Simulation summary

Formula, Symmetry, Case, Functional, Remark, Result, experiment
F6 Li1 V1, C2/m, -2.4% [001] uniaxial strain, r²SCAN, -, computed smallest direct gap 3.423 eV, -
PbO, P213, on the lattice of SnO, HSE, -, computed smallest direct gap 3.108 eV, "unstrained PbO (P4/nmm): smallest direct gap 2.84 eV (300 K, optical absorption)"
In3P2As, Imm2, -, HISS, -, computed smallest direct gap 1.343 eV, -
Ag2ZrCl6, R-3, -, DFT-LDA, -, computed smallest direct gap 2.555 eV, -
Ge1 Mg2 O4, Imma, under 8 GPa, SCAN0, -, computed smallest direct gap 6.181 eV, "Ge1 Mg2 O4 (spinel, Fd-3m): optical gap 5.1 eV (film, spectroscopic ellipsometry)"
Mg2 P2 Sr1, P-3m1, "under uniaxial strain of +2.4% in the [0001] direction, other dimensions fixed", r²SCAN, -, computed smallest direct gap 2.579 eV, -
Ge1 Ru2 Zr1, Fm-3m, -, TM, doubtful: the gap is so narrow that the bands may be crossed or inverted, computed smallest direct gap 0.213 eV, -
GeSi5C6, R3, -, GFN1-xTB (tight binding), -, computed smallest direct gap 2.991 eV, -
tetragonal GeO2, -, -2% [001] uniaxial strain, GW (G₀W₀@HSE06), -, computed smallest direct gap 5.033 eV, "unstrained GeO2 (rutile, P42/mnm): band gap 4.6 eV (single crystal, spectroscopic ellipsometry)"
Pb3HgSe2Te2, R-3m, -, HSE03, -, computed smallest direct gap 0.965 eV; harmonic average of the effective mass of holes over crystal directions 0.700 m0, -
Cl3 Cs2 K1, P-3m1, in the unit cell of Cs2KBr3, r²SCAN, -, computed smallest direct gap 5.133 eV, -
TlAt, Fm-3m, -, HSE, -, computed smallest direct gap 2.292 eV, -
ordered Mg0.25Cd0.75S, P-43m, (001) plane strained biaxially by -0.8%, HSE, -, computed smallest direct gap 2.640 eV; strain energy Es 0.526 meV/atom; mean in-plane normal stress in the tension-positive convention -0.427 GPa, -
As1 Ga3 P2, P3m1, -, PBEsol+D3, -, computed smallest direct gap 1.246 eV, -
AgCd2InS4, I-42m, -, HSE, -, computed smallest direct gap 1.771 eV, -
SrCuH3, Cmc21, at 2.5 GPa, HSE, -, computed smallest direct gap 2.114 eV, -